DFT results

With DFT-HSE06, we obtain for ferroelectric perovskite CdTiO3 (Pna21) a calculated Eg (direct) of 3.98 eV and a calculated Eg^SOC of 3.98 eV. Experiment gives CdTiO3 (phase not stated) a band gap of 2.8 eV. Experiment gives CdTiO3 (Pnma) a band gap of 2.8 eV (powder, diffuse reflectance).
With DFT-HSE06, we obtain for Pr3DyO6 (R-3) (remark: 4f levels left out) a calculated Eg (direct) of 5.42 eV.
With DFT-HSE06, we obtain for SmSb3Se6 (P21/m) (remark: 4f levels left out) a calculated Eg (direct) of 1.13 eV and a calculated Eg^SOC of 1.00 eV.
With HSE06+D3, we obtain for BaHgO2 (R-3m) a calculated Eg (direct) of 3.98 eV, a calculated Eg^SOC of 3.90 eV, a D_calc of 6.68 g/cc and an E_hull (compound itself excluded from the hull) of -153 meV/atom.